zinc-blende GaN was studied in GFN1-xTB (tight binding), where its volume equals 12.9 Å³/atom. Experiment gives GaN (P63mc) a volume of 11.52 Å³/atom (diffraction).
AgPO$_2$H$_2$ in C2/m was studied in PBE+D3(BJ), where its mean distance from the Ag site to its 4 nearest neighbours equals 2.356 Å.
Within PBE, Au7Ag3Sn2Bi3 in P3m1 (at 1.5 GPa) is found to have a lattice constant a of 4.617 Å, a lattice constant c of 18.96 Å, a density of 12.18 g/cm³, a mean distance to the nearest neighbour of 2.852 Å, a shortest distance from Sn to its first shell of neighbours of 2.823 Å and a longest distance from Sn to its first shell of neighbours of 3.304 Å.
HfSnSi$_2$O$_8$ in I$\bar{4}$m2 was studied in r2SCAN, where its mean electron effective mass equals 0.45 m_e.
Ti$_4$GeSi$_7$ in C2 (-3% strain applied along the [001] axis) was studied in PBEsol, where its lattice constant a equals 4.828 Å, its lattice constant b equals 8.244 Å, its lattice constant c equals 8.275 Å, its density equals 4.645 g/cm³, its mean distance to the nearest neighbour equals 2.478 Å and its shortest distance from Si to its first shell of neighbours equals 2.453 Å.
orthorhombic PtSi ((001) plane strained biaxially by -1.5%) was studied in PBEsol, where its longest distance from Si to its first shell of neighbours equals 2.811 Å and its strain normal to the (001) plane equals 1.515 %.
Within PBE, NbMo$_3$ in Cmmm (remark: without LO-TO splitting) is found to have a highest zone-center phonon frequency of 253 cm-1.
Within PBE, H$_4$MgO$_2$BrCl in Cm is found to have a mean distance from the Mg site to its 2 nearest neighbours of 2.041 Å.
Within PBE+D3(BJ), BiSbTe$_3$ in R3m (-2.25% biaxial strain in (0001), no Poisson relaxation) is found to have a lowest optical phonon at the zone centre (negative if imaginary) of 50.06 cm⁻¹.
hexagonal LiO in P6$_3$/mmc was studied in RPBE, where its calculated band gap equals 2.34 eV. In the lab, it shows an optical gap of 3.0 eV (powder, 295 K, UV/Vis diffuse reflectance).
Within LDA, CoNiSi$_2$ in P4mm (at the lattice parameters of PtNiSi$_2$) is found to have a mean distance to the nearest neighbour of 2.396 Å and a mean distance from the Co site to its 6 nearest neighbours of 2.427 Å.
Within r2SCAN, Na$_2$Zn$_2$O$_3$ in P2$_1$/c is found to have a shortest distance from Zn to its first shell of neighbours of 1.942 Å and a longest distance from Zn to its first shell of neighbours of 2.044 Å.
Within PET-OMAD-S (machine-learned potential), InAlTe$_3$ in P6$_3$/mmc is found to have a formation energy of -0.17 eV/atom.
Within PBE, orthorhombic Bi$_2$SiO$_5$ in Cmc2$_1$ is found to have a volume of 14.5 Å³/atom.
Within PBE, ZrRuSi in P-62m (-3% biaxial strain in the (0001) plane, other dimensions held) is found to have a density of states within about 0.2 eV of the Fermi level of 0.436 states/eV per atom, an energy relative to the unstrained cell of 43.21 meV/atom and a mean in-plane stress, positive in tension of -15.45 GPa.
2H-WSe$_2$ (shear strain of +3% between the [1$\bar{1}$00] and [0001] directions) was studied in PBE+D3(BJ), where its hole mass (harmonic mean over directions) equals 0.829 m_e, its energy relative to the unstrained cell equals 1.268 meV/atom and its shear stress equals 0.661 GPa. Experimentally, WSe2 (1H monolayer, P63/mmc) has a hole mass of 0.4 m_e (monolayer, doped, scanning SET compressibility).
Within LDA, CdFeO$_2$ in P4/mmm is found to have a bulk modulus of 161 GPa.
Within LDA, HfTa$_2$C$_2$Si in P3m1 (remark: doubtful: it includes the strain energy of another functional's geometry) is found to have a formation energy of -0.62 eV/atom.
Within PBEsol, LiNbO$_3$ in P4mm is found to have a lattice constant a of 3.899 Å, a lattice constant c of 4.088 Å, a density of 3.950 g/cm³ and a mean distance to the nearest neighbour of 1.924 Å. When LiNbO3 (trigonal, R3c) is measured, the density is 4.64 g/cm³ (X-ray density).
Within HSE06, PbSrHf$_2$O$_6$ in P$\bar{6}$m2 (at the lattice parameters of PbSrPt$_2$O$_6$) is found to have a calculated band gap of 3.91 eV.
CuCo$_7$ in P4/mmm ((001) plane strained biaxially by -1%) was studied in MACE-MPA-0 (machine-learned potential), where its volume equals 10.9 Å³/atom.
An isolated sheet of InS (at the lattice parameters of InSe) was studied in HSE06@PBE, where its ionization energy equals 6.61 eV.
Co2NiCu2 in Imm2 was studied in MACE-MPA-0 (machine-learned potential) (remark: without LO-TO splitting), where its highest zone-center phonon frequency equals 250 cm-1.
Cu$_2$AuAl in Fm$\bar{3}$m was studied in PET-OMat-S (machine-learned potential), where its lowest optical phonon at the zone centre (negative if imaginary) equals 145.3 cm⁻¹.